## Ga3Al2As5 (space group Cm), Si substituting for As (site 4 of 5), 1 in 15
LDA results
remark: doubtful: it includes the strain energy of another functional's geometry
ΔE_sub: 1.44 eV

## InGa2PAs2 (space group #156), Cd_In, sublattice concentration 1/4
AM05 results
remark: doubtful: it includes the strain energy of another functional's geometry
ΔE_sub: 0.64 eV

## RhCo2 (space group P-3m1), (10-10) surface, 11.3 Å film
PBE results
near-Fermi-level density of states (DOS, window half-width ≈ 0.2 eV): 1.310 states/eV per atom
electron spin polarization in an energy window around EF: -47.63 %
largest on-site spin moment: 1.942 μ_B

## In3PSb2 (space group #44)
PET-OMat-S (machine-learned potential) results
ΔHf: -0.13 eV per atom

## SrCd2P2 (space group #164), (0001)-oriented surface, t_film = 22.0 Å
HSE06@PBE results
computed electronic band gap: 1.38 eV
lab value: SrCd2P2 (P-3m1): band gap 1.29 eV (a direct gap, at 298 K, by photoluminescence, on a powder)

## ordered Hf0.25Zr0.75O2 (space group #115), Y_Zr (site 2 of 2), sublattice concentration 1/12
PET-OMat-S (machine-learned potential) results
ΔE_sub: 1.21 eV

## hcp Ag, (10-10)-oriented surface, t_film = 4.9 Å
SevenNet-l3i5 (machine-learned potential) results
surface energy σ: 0.72 J/m²
lab value: Ag (Fm-3m): mean surface energy 1.14 J/m² (crystal-vapor)

## ScGa (space group #221), (110)-oriented surface, t_film = 9.5 Å
PBE results
near-Fermi-level density of states (DOS, window half-width ≈ 0.2 eV): 0.794 states/eV per atom

## ordered Si0.5Sn0.5 (space group #8), neutral Si_Sn (site 3 of 5), Si-rich limit, 30-atom supercell
PBEsol results
defect formation energy: 0.08 eV

## ordered Cd0.5Zn0.5O (space group #160), (11-20)-oriented surface, t_film = 5.0 Å
LDA results
surface energy σ: 0.99 J/m²

## AgSe (space group #216), (110)-oriented surface, t_film = 19.0 Å
PBE results
⟨dNN⟩: 2.547 angstrom
extent of the slab's atomic coordinates along the surface normal: 17.25 angstrom
minimum atomic pair distance r_min: 2.516 angstrom

## Na3AuS2 (space group R-3c)
PBEsol results
a: 7.620 angstrom
cell length c: 16.50 angstrom
lab value: a = 7.623, c = 16.672 Å (diffraction)

## BaSrMg2, (010) film, about 8 Å thick (on the ordered crystal's own axes)
PBEsol results
work function: 2.74 eV

## AgCuPdSn (space group #31), (100)-oriented surface, t_film = 6.8 Å
PBEsol results
work function: 4.68 eV

## Ga2Al2P3Cl3 (space group #5), (100)-oriented surface, t_film = 10.2 Å
PBEsol results
computed electronic band gap: 1.30 eV

## Ga2AlNP2 (space group #156)
PBE+D3(BJ) results
remark: doubtful: it includes the strain energy of another functional's geometry
ΔHf: -0.28 eV per atom

## Ga2Te2S (space group Cc)
PET-OMAD-S (machine-learned potential) results
Debye temperature from elastic constants: 172.2 K

## ordered MoS0.5Te1.5 (space group #26), 2D sheet, 2-layer slab
optB88-vdW results
remark: doubtful
E_vac − E_CBM: 3.74 eV

## ordered GaAs0.75P0.25 (space group #215), neutral V_As, 32-atom cell, chemical potentials of the pure elements
PET-OMat-S (machine-learned potential) results
defect formation energy: 2.98 eV

## fcc Li
r2SCAN+rVV10 results
near-Fermi-level density of states (DOS, window half-width ≈ 0.4 eV): 0.476 states/eV per atom
intraband plasma frequency ωp (isotropic average): 6.901 eV
ρ × λ (directional average): 9.579 10⁻¹⁶ Ω m²
lab value: Li (Im-3m): plasma energy 6.4 eV (Drude fit to optical data)

## SiO2 (space group #82), (110)-oriented surface, t_film = 18.8 Å
PBE0@PBE results
computed electronic band gap: 6.43 eV
lab value: bulk SiO2 (amorphous, fused silica): band gap 8.9 eV

## pyrite PdSe2, (100)-oriented surface, t_film = 15.8 Å
PBEsol results
work function: 4.89 eV
lab value: PdSe2 (puckered pentagonal layered, Pbca): work function 4.88 eV (film, 20 layers, Kelvin probe force microscopy)

## LiCoAs (space group P4/nmm), neutral As-on-Co antisite, 24-atom cell
MS2 results
near-Fermi-level density of states (DOS, window half-width ≈ 0.4 eV): 0.476 states/eV per atom

## ZrO2 (space group P42/nmc), (100) surface, 5.4 Å film
PBEsol results
valence band maximum below the vacuum level: 4.74 eV